Simulation summary

GGA-PBEsol gives Hf2CrN3 (Immm) a cell volume per atom of 10.6 Å³/atom.
DFT-LDA predicts that In2O3 (indium oxide) (P63/mmc) (at 6 GPa) (remark: without LO-TO splitting) has an ω_max(Γ) of 652 cm⁻¹. As measured, In2O3 (Ia-3) has a highest zone-centre phonon of 636 cm⁻¹ (at 10 K, by Raman spectroscopy, on a single crystal).
r²SCAN gives ordered Mg0.125Zn0.875O (P3m1) (biaxial ε∥ = +1.5%, (0001) plane) (remark: without LO-TO splitting) an ω_max(Γ) of 543 cm⁻¹.
GGA-PBEsol predicts that Rb2SF4Br2 (I4/mmm) has a polycrystalline shear modulus in the Voigt-Reuss-Hill approximation of 4.58 GPa, a Young's modulus E in the Hill approximation of 12.45 GPa, a stiffness matrix element C11 of 28.42 GPa, a stiffness matrix element C12 of 9.29 GPa and a stiffness matrix element C13 of 10.94 GPa.
LAK gives ordered Sn0.4Si0.4Ge0.2 (R3m) (uniaxially strained by -2.4% along [0001]) a D(E) averaged from about 0.2 eV below to about 0.2 eV above EF of 0.025 states/eV per atom.
GGA-PBEsol gives GaAl2N2P (I-4m2) a cell volume per atom of 13.6 Å³/atom.
DFT-LDA gives LaMn2AlGaSi (P4mm) a net magnetic moment μ of 0.19 μ_B/atom.
GGA-PBEsol predicts that Ba2GeO4 (Fddd) has a polycrystalline shear modulus in the Voigt-Reuss-Hill approximation of 17.20 GPa, a Young's modulus E in the Hill approximation of 47.85 GPa, a Poisson's ratio νH in the Hill approximation of 0.391, a speed of sound (longitudinal, polycrystalline) of 4.227 km/s and a polycrystalline shear wave velocity of 1.788 km/s.
WC gives IrRhCu2 (P4mm) a D(E) averaged from about 0.2 eV below to about 0.2 eV above EF of 0.872 states/eV per atom and an average vF of 3.069 10⁵ m/s.
HSE gives BaMgAu2Sn (F222) a D(E) averaged from about 0.4 eV below to about 0.4 eV above EF of 0.391 states/eV per atom.
GGA-PBEsol predicts that ordered In0.4Al0.6As (I-4m2) (at 4 GPa) (remark: without LO-TO splitting) has an ω_max(Γ) of 384 cm⁻¹.
MACE-MPA-0 (machine-learned potential) predicts that tetragonal perovskite strontium zirconate has a ΔHf of -3.39 eV/atom. Measurements on SrZrO3 (Pnma) find a formation enthalpy of -1778.2 kJ/mol, or -3.686 eV/atom (298 K).